Simulation summary

Q: What does PBEsol give for Sr₂Mg₅Ag₅ (Pmmm)?
A: The volume is 23 Å³/atom.

Task: estimate the r2SCAN result for BaAlGa₃O₇ (P6₃).
Answer: volume 12 Å³/atom

Task: estimate the HSE06 result for Zr₆FeAs₂ (P6̄2m).
Answer: volume 19 Å³/atom

Task: estimate the r²SCAN+rVV10 result for NbPd₄ (I4/m).
Answer: volume 15 Å³/atom

Q: What does r2SCAN give for BaCaCu₂Si₂ (P3̄m1)?
A: The volume is 23 Å³/atom.

Task: estimate the HSE06 result for Ca₂SnTe₃ (Immm).
Answer: volume 33 Å³/atom

Q: What does PET-OMat-S (machine-learned potential) give for MgCuInTe₃ (Cm)?
A: The volume is 32 Å³/atom.

Task: estimate the r²SCAN+D3(BJ) result for ZrTiB₄ (P6/mmm).
Answer: volume 9 Å³/atom

Q: What does HSE06 give for CaPdSeO₆ (P312)?
A: The volume is 12 Å³/atom.

Q: What does r²SCAN+SOC give for Ti₃MoZn₂ (Cmmm)?
A: The volume is 15 Å³/atom.

Q: What does PET-OMat-S (machine-learned potential) give for ZrTi₃Co₄Ge₄ (Cm)?
A: The volume is 15 Å³/atom.

Task: estimate the BEEF-vdW result for YBiO₂I₂ (P4mm).
Answer: volume 26 Å³/atom

Q: What does r2SCAN give for Ti2Se (C2/m)?
A: The volume is 18 Å³/atom.
Experimentally, Ti2Se (Pnnm) has a volume of 16.46 Å³/atom (diffraction).

Q: What does MACE-MPA-0 (machine-learned potential) give for MnNi4Ge6 (I-42m)?
A: The volume is 15 Å³/atom.

Q: What does PBEsol give for Pt₂AuZn₆ (C2/m)?
A: The volume is 14 Å³/atom.

Task: estimate the MACE-MPA-0 (machine-learned potential) result for post-perovskite magnesium metagermanate (Cmcm).
Answer: volume 9 Å³/atom
In the lab, MgGeO3 (C2/c) shows a volume of 10.88 Å³/atom (293 K, diffraction).

Task: estimate the r2SCAN result for Pd₅Se (C2/m).
Answer: volume 15 Å³/atom

Task: estimate the PBEsol result for Sn₆Se₅ (C2/m).
Answer: volume 26 Å³/atom

Task: estimate the r²SCAN+rVV10 result for Ti₄Ir₂Co (R3̄m).
Answer: volume 16 Å³/atom

Task: estimate the r2SCAN result for SrAu₃Ga₂ (P6/mmm).
Answer: volume 21 Å³/atom

Q: What does SevenNet-0 (machine-learned potential) give for MgAcReO₆ (P312)?
A: The volume is 15 Å³/atom.

Task: estimate the PET-OMat-S (machine-learned potential) result for Cd2Hg3Se2Te3 (Cm).
Answer: volume 34 Å³/atom

Task: estimate the r2SCAN result for TaV₂Mn₃ (P4/mmm).
Answer: volume 13 Å³/atom

Q: What does SevenNet-0+D3(BJ) (machine-learned potential) give for Mg₄SiGeO₈ (P3m1)?
A: The volume is 11 Å³/atom.